First-principles data

compound & space group & system & method & remark & result & experiment \\
\hline
KLiSO & P3m1 & - & revPBE & - & effective mass of electrons 0.89 m_e & - \\
PdCo₂B & #62 & - & DFT (PBEsol) & - & mass density 9.660 g/cm³; mean nearest-neighbour distance 2.074 angstrom; a-axis lattice constant 5.463 angstrom; b lattice parameter 6.713 angstrom; length of lattice vector c 4.408 angstrom; mean bond length between the Pd site and its 2 nearest neighbours 2.191 angstrom & - \\
K₂PdH₄ & #139 & - & rSCAN & - & calculated lowest direct bandgap 2.974 eV & - \\
Pb₂SnTiO₆ & #107 & - & DFT (PBEsol) & - & calculated energy gap 2.44 eV & - \\
Hf₃SSe₅ & #146 & +1% equibiaxial strain in (0001) & PET-OMat-S+D3(BJ) (machine-learned potential) & - & V/N 24.2 Å³ per atom & - \\
GaBPSb & R3m & - & DFT (PBE) & - & N(E) within ~0.2 eV of E_F 0.340 states/eV per atom; average electron speed at the Fermi level 9.448 10⁵ m/s & - \\
SiO₂ & #60 & lattice parameters set to GeO₂ values & HSEsol & - & calculated lowest direct bandgap 4.617 eV & unstrained SiO2 (P42/mnm): optical gap = 8.75 eV (single crystal, 290 K, optical absorption threshold) \\
CuSe & #225 & - & revPBE & doubtful: it includes the strain energy of another functional's geometry & relative energy vs. the P63/mmc polymorph 92.48 meV/atom & - \\
ordered PtS₁.₅Se₀.₅ & #156 & lattice parameters set to Sn₂S₃Se values & optB88-vdW & - & calculated lowest direct bandgap 0.960 eV & - \\
CuGaSeTe & #24 & - & PET-OMat-S (machine-learned potential) & - & formation energy from the elements -0.36 eV/atom & - \\
ScTaO₄ & #115 & lattice parameters set to YTaO₄ values & DFT (PBE) & - & lowest optical phonon frequency at Γ (imaginary shown as negative) -146.8 cm⁻¹; mean high-frequency relative permittivity 6.035 & - \\
rock-salt VC & - & -0.8% equibiaxial strain in (001) & GFN1-xTB (tight binding) & - & lowest optical phonon frequency at Γ (imaginary shown as negative) 417.4 cm⁻¹ & - \\
Heusler MnNi₂Si & - & - & DFT-LDA & doubtful: the average over energy may be far from the value at the Fermi level itself, and can even change the other way & N(E) within ~0.4 eV of E_F 0.673 states/eV per atom & - \\
Sc₂YInO₆ & #8 & - & SevenNet-0 (machine-learned potential) & - & formation energy from the elements -3.00 eV/atom & - \\
MoSTe & - & sheet, +1.5% biaxial strain in its plane & DFT-LDA & - & E_strain 6.309 meV/atom; average in-plane stress (tensile positive) 2.070 N/m & - \\
SiC & #156 & - & DFT (PBEsol) & - & N(E) within ~0.2 eV of E_F 0.174 states/eV per atom & - \\
K2Na3F5 & I4/mmm & - & DFT (PBEsol) & - & effective mass of electrons 0.58 m_e & - \\
CoAg & #43 & - & DFT (PBEsol) & doubtful: it includes the strain energy of another functional's geometry & formation energy from the elements 0.45 eV/atom & - \\
Y3Ga4N7 & C2/m & - & r2SCAN meta-GGA & - & m_h* (harmonic average over directions) 0.582 m_e & - \\
GeHf₂O₆ & #5 & - & DFT (PBE) & doubtful & m_h* (harmonic average over directions) 3.323 m_e & - \\
CrTaNbC₃ & #38 & nonmagnetic calculation & DFT (PBE) & doubtful: it includes the strain energy of another functional's geometry & E − E(FM start) 373.0 meV per Cr atom & - \\
TiGe₂O₆ & #21 & - & DFT (PBE) & doubtful & effective mass of electrons 1.81 m_e & - \\
As₂Se₃ & #12 & (100) plane strained biaxially by +4.5%, remaining dimensions unchanged & DFT-LDA & - & calculated lowest direct bandgap 0.415 eV & unstrained As2Se3 (phase not stated): smallest direct gap = 2.2 eV (single crystal, optical absorption and photoconduction) \\
In₅GaS₆ & - & isolated sheet & r²SCAN+rVV10 & doubtful & CBM depth below vacuum 4.25 eV & - \\